DFT results

Within DFT-r2SCAN, In3Al3As2N3Sb (Cm) (remark: doubtful: the cell and its end members may not have kept one structure) is found to have an E_mix (ref. In₃Al₃As₅Sb and In₃Al₃N₅Sb, both Cm) of 166.0 meV per atom.
In4NP2As (P3m1) was studied in DFT-HSE06 (remark: without LO-TO splitting), where its highest phonon wavenumber at q = 0 (without LO–TO splitting) equals 523 cm-1.
WV3S8 (P-6m2) (on the lattice of WMo3S8) was studied in r2SCAN+D3(BJ), where its average nearest-neighbor distance ⟨dNN⟩ equals 2.366 Å and its average V-site bond length (6 nearest neighbors) equals 2.353 Å.
Al1 In3 N1 Sb3 (Amm2) was studied in DFT-r2SCAN, where its density of states within about 0.2 eV of the Fermi energy equals 0.209 states/eV per atom.
B1 cesium fluoride was studied in rSCAN, where its directional harmonic mean hole mass ⟨1/mh*⟩⁻¹ equals 1.951 m₀.
Ge2 Hf1 Ni1 (P4/nmm) was studied in DFT-HSE06, where its formation energy from the elements equals -0.54 eV/atom.
Ru2 Ti1 Y1 (P4/mmm) was studied in DFT-HSE06, where its volume equals 16.7 Å³/atom.
Se1 Sn1 Zn1 (P3m1) was studied in DFT-PBEsol, where its theoretical band gap equals 0.00 eV.
Within DFT-HSE06, K2Li2SnSe4 (C2/m) is found to have a density ρ of 3.902 g cm⁻³, an average nearest-neighbor distance ⟨dNN⟩ of 2.695 Å, a cell parameter a of 15.00 Å, a length of lattice vector b of 4.098 Å, a unit cell dimension c of 7.823 Å and a cell angle beta (conventional cell) of 111.2 °.
F8 Ga2 Ta1 (C2/m) was studied in r2SCAN+rVV10 (remark: doubtful: two programs disagree under rVV10), where its volume equals 13.9 Å³/atom.
N2 Se1 Th2 (P3̄m1) (ε_[11̄00] = -1%, uniaxial) was studied in DFT-PBEsol (remark: without LO-TO splitting), where its highest phonon wavenumber at q = 0 (without LO–TO splitting) equals 482 cm-1.
TiS2 (P63mc) (+0.8% biaxial strain in the (0001) plane) was studied in DFT (LDA), where its volume equals 18.0 Å³/atom. Experimentally, unstrained TiS2 (C2/m) has a volume of 39.12 Å³/atom (diffraction).
Within DFT-r2SCAN, BaCaCu (P4/nmm) is found to have a density of states within about 0.2 eV of the Fermi energy of 0.945 states/eV per atom, a direction-averaged ωp of 3.587 eV, a free-carrier plasma energy in the ab plane of 3.675 eV, a Drude plasma energy ħω_p along the c axis of 3.404 eV, a directionally averaged resistivity–mean free path product of 17.90 10⁻¹⁶ Ω m² and a product of resistivity and electron mean free path in the ab plane of 16.43 10⁻¹⁶ Ω m².
Within TPSS, Cl1 Cs1 H1 Rb1 (R3m) (remark: doubtful) is found to have a directional harmonic mean hole mass ⟨1/mh*⟩⁻¹ of 7.699 m₀.
Within r2SCAN+D3(BJ), lithium hafnium chloride (R3̄) is found to have a theoretical direct gap Eg,dir of 4.660 eV.
Ga1 In1 O6 Sc2 (P3̄m1) was studied in SG4 (remark: without LO-TO splitting), where its highest phonon wavenumber at q = 0 (without LO–TO splitting) equals 650 cm-1.